| Formula | Symmetry | Case | expt. | Theory | Remark | Result |
|---|---|---|---|---|---|---|
| rock-salt LaSb | - | +1% (001) biaxial strain | - | PET-OMat-S (machine-learned potential) | - | elastic strain energy 2.732 meV atom⁻¹; half-trace of the in-plane stress tensor (compression negative) 1.207 GPa |
| CsSrBr3 | P1 | - | - | revPBE+D3(BJ) | - | calculated minimum direct band gap 4.666 eV |
| AuAgHg₂ | Pmm2 | -1.5% (001) biaxial strain | - | r²SCAN | doubtful: it includes the strain energy of another functional's geometry | elastic strain energy 5.924 meV atom⁻¹ |
| Sc3GaAlN5 | R3m | - | - | r2SCAN+rVV10 | - | effective mass of electrons 0.41 m_e |
| Sr₂TiSnS₆ | P-3m1 | - | - | HSE06 | - | calculated band gap 1.07 eV |
| BaPbZr₂O₆ | P4/mmm | +1.5% uniaxial deformation along [110] | - | PBEsol | - | elastic strain energy 2.022 meV atom⁻¹; longitudinal stress in uniaxial tension (+) or compression (−) 3.181 GPa |
| HfZr2NbSi4 | Pmmm | - | - | PBEsol | - | DOS near E_F (about ±0.2 eV) 0.502 states/eV per atom |
| α-Sn | Fd-3m | - | Debye temperature 210 K (gray); Sn (I41/amd): Poisson's ratio 0.33 (293 K, annealed), longitudinal speed of sound 3.32 km/s (298 K, rolled), transverse speed of sound 1.61 km/s; Sn (phase not stated): microindentation hardness 7.1 kgf/mm² (projected-area hardness from both Knoop diagonals, 0.98 N load, high-purity metal, Knoop indenter) | LDA | - | Poisson's ratio ν_H in the Hill approximation 0.247; empirical Vickers hardness estimate 4.204 GPa; longitudinal sound speed in the polycrystalline material 3.721 km s⁻¹; transverse sound velocity v_t of the polycrystalline aggregate 2.157 km s⁻¹; Debye characteristic temperature from elastic data 222.3 K |
| Hf2SiGeO8 | P2/m | - | - | SevenNet-0 (machine-learned potential) | - | average volume per atom 10.7 Å3/atom |
| LiGaF₄ | R-3m | - | - | LDA | doubtful: it includes the strain energy of another functional's geometry | formation energy from the elements -2.75 eV/atom |
| K₄CrPtF₁₂ | R-3m | - | - | PBE | - | average volume per atom 16.9 Å3/atom |
| W2SeTe3 | P3m1 | at 4.5 GPa | - | r2SCAN+D3(BJ) | - | lowest optical phonon frequency at Γ (imaginary shown as negative) 33.27 cm^-1 |
| AsTaF₈ | Cmmm | at a pressure of 1.5 GPa | - | PBE+D3(BJ) | doubtful | effective mass of electrons 1.26 m_e |
| geikielite (MgTiO₃) | R-3 | - | bulk modulus 161 GPa (single crystal, high-pressure single-crystal X-ray diffraction) | PET-MAD-S 1.6 (machine-learned potential) | - | bulk modulus B_0 167 GPa |
| Sr₂RuSnO₆ | I4/m | +1.2% uniaxial deformation along [100] | - | MACE-MPA-0 (machine-learned potential) | not the ground state | elastic strain energy 0.870 meV atom⁻¹; longitudinal stress in uniaxial tension (+) or compression (−) 1.747 GPa |
| ordered Sn₀.₂₅Si₀.₂₅Ge₀.₅ | R3m | +1.6% uniaxial deformation along [0001] | - | PBE | - | DOS near E_F (about ±0.2 eV) 0.069 states/eV per atom |
| VSn₂S₂Se₄ | Cm | +2.25% (001) biaxial strain | - | PBE+D3(BJ) | - | DOS near E_F (about ±0.2 eV) 0.546 states/eV per atom; spin polarization around the Fermi energy 60.67 %; maximum site-projected spin moment 1.169 μB; elastic strain energy 6.975 meV atom⁻¹; half-trace of the in-plane stress tensor (compression negative) 2.155 GPa |
| HgSbSe2 | R-3m | - | - | r²SCAN | - | DOS near E_F (about ±0.2 eV) 0.482 states/eV per atom; mean Fermi speed 6.950 10⁵ m/s |
| HfMoN₂ | P-6m2 | - | - | LDA | doubtful: it includes the strain energy of another functional's geometry | formation energy from the elements -1.25 eV/atom |
| HfSTe | - | nanosheet, biaxial in-plane strain ε = +0.5% | - | PET-MAD-S 1.6 (machine-learned potential) | - | elastic strain energy 0.534 meV atom⁻¹; mean in-plane 2D stress (positive = tensile) 0.400 N/m |
| Cs₂HfBr₃I₃ | R3m | - | - | SevenNet-l3i5 (machine-learned potential) | - | bulk modulus B_0 7 GPa |
| CaSeO₄ | Cmcm | - | - | r²SCAN | - | effective mass of electrons 0.59 m_e |
| RuNb3O8 | Immm | on the lattice of HfNb3O8 | - | r²SCAN | - | DOS near E_F (about ±0.4 eV) 0.286 states/eV per atom |
| ScInO₃ | R3c | +0.75% (10-10) biaxial strain | - | TPSS | - | direction-averaged hole mass m_h (harmonic mean) 1.881 m_e |